{"compound": "Sc2Ni2Zn", "space_group": "Immm", "method": "PBEsol", "atomic volume [Å³/atom]": 15.3}
{"compound": "cubic AuRh7", "space_group": "#225", "method": "r²SCAN+rVV10", "atomic volume [Å³/atom]": 14.0}
{"compound": "cubic trimanganese silicide", "space_group": "#223", "system": "spins alternating (111) planes", "expt.": "Mn3Si (Fm-3m): volume = 11.67 Å³/atom (diffraction)", "method": "PBEsol", "atomic volume [Å³/atom]": 10.7}
{"compound": "Ga4Al3P3Sb4", "space_group": "R3m", "system": "+1.6% biaxial strain in the (0001) plane", "method": "PBEsol", "atomic volume [Å³/atom]": 25.7}